Simulation summary

- KNa2ZnH5 (Immm): GGA-PBEsol volume 12.7 Å³ per atom
- RhSn₂ (I4/mcm, no. 140): r²SCAN+D3(BJ) volume 19.4 Å³ per atom; vs expt.: volume 19.25 Å³/atom (diffraction)
- NaLuS₂ (R-3m, no. 166), (0001) in-plane biaxial strain of -3%: PET-MAD-S 1.6 (machine-learned potential) volume 20.6 Å³ per atom; vs expt.: unstrained NaLuS2 (R-3m): volume 21.69 Å³/atom (300 K, diffraction)
- CaMgS2 (Cmcm): r2SCAN meta-GGA volume 22.3 Å³ per atom
- Ba₄Se₃SI₄ (C2, no. 5): r2SCAN meta-GGA volume 39.2 Å³ per atom
- ZnCd2Se3 (P3m1), -3% uniaxial strain along [0001]: r2SCAN meta-GGA volume 26.4 Å³ per atom
- B20 CoSi (P2₁3, no. 198): TM volume 10.5 Å³ per atom
- HfMnGe (P-62m): GGA-PBEsol volume 15.5 Å³ per atom